First-principles data

Crystal & Space group & Case & Theory & Remark & Result & measured \\
\hline
monoclinic KInP & C2/m & neutral point defect V_In, 36-atom cell & DSH & - & computed widest gap near the Fermi level 0.486 eV; largest spin moment on one atom 0.179 μB & - \\
cubic double perovskite strontium aluminum tantalate & - & point defect Gd_Ta, 1 in 4 & HSE06 & - & computed widest gap near the Fermi level 4.554 eV; computed gap between filled and empty levels 0.000 eV; net spin moment of the cell 5 μB; largest spin moment on one atom 6.750 μB & - \\
elpasolite Cs2NaUCl6 & - & - & HSE06 & - & computed widest gap near the Fermi level 3.663 eV; computed gap between filled and empty levels 2.837 eV; largest spin moment on one atom 2.919 μB & - \\
monoclinic MgLa2TiO6 & C2/m & point defect F_O (5-fold site), 1 in 18 & PBEsol & - & computed widest gap near the Fermi level 3.427 eV; computed gap between filled and empty levels 0.000 eV & - \\
tetragonal GaN (gallium(III) nitride) & P4_2/mnm & - & LDA & - & computed widest gap near the Fermi level 2.055 eV; computed gap between filled and empty levels 2.055 eV & GaN (hexagonal, P63mc): band gap = 3.5 eV (0 K) \\
orthorhombic MoIn2SbO8 & Cmmm & neutral point defect V_O (next to 1 Mo), 24-atom cell & HSE06 & not the ground state & computed widest gap near the Fermi level 1.067 eV; computed gap between filled and empty levels 1.067 eV; net spin moment of the cell 2 μB; largest spin moment on one atom 0.577 μB & - \\
tetragonal ordered Sn0.5Ge2.5N4 & I-4 & neutral point defect Sn_Ge (site 2 of 2), 28-atom cell & PBEsol & - & computed widest gap near the Fermi level 1.322 eV; computed gap between filled and empty levels 1.322 eV & - \\
Ba2MnAs2O8 & P-1 & Sn substituting for As, 1 in 4 & HISS & - & computed widest gap near the Fermi level 3.239 eV; computed gap between filled and empty levels 3.239 eV; net spin moment of the cell 9 μB; largest spin moment on one atom 4.324 μB & - \\
Ga2AlP2As & P3m1 & neutral P-on-As antisite (next to 1 Al and 3 Ga), 36-atom cell & HSE06 & - & computed widest gap near the Fermi level 2.127 eV; computed gap between filled and empty levels 2.127 eV & - \\
monoclinic Pb4SnSTe4 & C2/m & neutral point defect V_Te (next to 3 Pb and 3 Sn), 30-atom cell & PBEsol & - & computed widest gap near the Fermi level 0.213 eV; computed gap between filled and empty levels 0.213 eV & - \\
monoclinic SnTaO3 & C2 & point defect In_Sn (site 2 of 2), 1 in 6 & HSE06 & doubtful & computed widest gap near the Fermi level 0.200 eV; net spin moment of the cell 0.001 μB; largest spin moment on one atom 0.000 μB & - \\
orthorhombic SiO2 (silicon dioxide) & P2_12_12_1 & - & DD-RSH-CAM & - & computed widest gap near the Fermi level 10.95 eV; computed gap between filled and empty levels 10.95 eV & SiO2 (amorphous, fused silica): band gap = 8.9 eV \\
orthorhombic CdHg4Zn3Te8 & Cmm2 & neutral point defect V_Zn (site 1 of 2), 32-atom cell & r2SCAN+D3(BJ) & - & computed widest gap near the Fermi level 0.574 eV; computed gap between filled and empty levels 0.000 eV & - \\
monoclinic Mg2Zn5O7 & Cm & neutral point defect V_O (site 4 of 7), 28-atom cell & HSE06 & - & computed widest gap near the Fermi level 2.787 eV; computed gap between filled and empty levels 2.787 eV & - \\
palmierite-type Ba3Nb2O8 & - & - & N12-SX & - & computed widest gap near the Fermi level 6.342 eV; computed gap between filled and empty levels 6.342 eV & - \\
delafossite silver aluminum oxide & R-3m & point defect Br_O, 1 in 14 & vdW-DF2 & - & computed widest gap near the Fermi level 1.131 eV; computed gap between filled and empty levels 0.000 eV & undoped AgAlO2 (3-layer polytype, R-3m): band gap = 3.2 eV (powder, diffuse reflectance) \\
fergusonite lanthanum niobate & C2/c & - & TASK & - & computed widest gap near the Fermi level 4.987 eV; computed gap between filled and empty levels 4.987 eV & band gap = 4.35 eV (monoclinic fergusonite, powder, UV-vis diffuse reflectance) \\
Zn3V2O8 & Cmce & Bi substituting for V, 1 in 4 & PBEsol & doubtful & computed widest gap near the Fermi level 1.293 eV & undoped Zn3V2O8 (Cmce): band gap = 2.96 eV (powder, UV-vis absorption edge with integrating sphere) \\
rhombohedral Na3TeF & R-3m & - & vdW-DF & - & computed widest gap near the Fermi level 2.561 eV; computed gap between filled and empty levels 2.561 eV & - \\
trigonal In4Ga4P3As5 & P3m1 & - & r2SCAN0 & - & computed widest gap near the Fermi level 1.535 eV; computed gap between filled and empty levels 1.535 eV & - \\
tetragonal KBe4As3 & P4/mmm & neutral point defect V_K, 32-atom cell & HSE12s & - & computed widest gap near the Fermi level 1.028 eV; computed gap between filled and empty levels 0.000 eV & - \\
KAgSe & P4/nmm & - & HSE06 & - & computed widest gap near the Fermi level 1.373 eV; computed gap between filled and empty levels 1.373 eV & - \\
rhombohedral TiRuO3 & R-3 & - & r2SCAN & - & computed widest gap near the Fermi level 0.448 eV; computed gap between filled and empty levels 0.448 eV & - \\
RbSe & P31m & Bi substituting for Se (site 2 of 2), 1 in 18 & ωB97X & doubtful & computed widest gap near the Fermi level 4.985 eV & - \\
monoclinic Al6N3P2As & Pm & neutral point defect N_P (site 1 of 2), 24-atom cell & LC-ωPBE & - & computed widest gap near the Fermi level 5.190 eV; computed gap between filled and empty levels 5.190 eV & - \\
hexagonal CsCaCO3F & P-62m & point defect Ge_C (site 2 of 2), 1 in 6 & rMS-RPBEl & - & computed widest gap near the Fermi level 3.992 eV; computed gap between filled and empty levels 3.992 eV & - \\
orthorhombic Cd6SSe2Te3 & Pmm2 & neutral point defect Cu_i, 24-atom cell & r2SCAN & - & computed widest gap near the Fermi level 0.722 eV; computed gap between filled and empty levels 0.000 eV & - \\
monoclinic Ga2AlAs2Sb & Pm & neutral point defect V_As (site 2 of 4), 24-atom cell & HSE06 & - & computed widest gap near the Fermi level 0.225 eV; computed gap between filled and empty levels 0.000 eV & - \\
rhombohedral BaBi2Al2O7 & R32 & point defect Cd_Al, 25% Cd & HSE06 & - & computed widest gap near the Fermi level 2.033 eV; computed gap between filled and empty levels 1.653 eV; net spin moment of the cell 1 μB; largest spin moment on one atom 0.370 μB & - \\
rhombohedral Ga3VO7 & R3m & - & HSE06 & - & computed widest gap near the Fermi level 4.950 eV; computed gap between filled and empty levels 4.950 eV & - \\
monoclinic Ag2ZnSiO4 & Pc & point defect As_O (site 1 of 4), 1 in 16 & B1WC & - & computed widest gap near the Fermi level 0.892 eV; computed gap between filled and empty levels 0.892 eV; net spin moment of the cell 0.997 μB; largest spin moment on one atom 0.196 μB & - \\
NaGeSbO5 & C2/c & Sn substituting for Ge, 1 in 6 & optB88-vdW & - & computed widest gap near the Fermi level 2.048 eV; computed gap between filled and empty levels 2.048 eV & - \\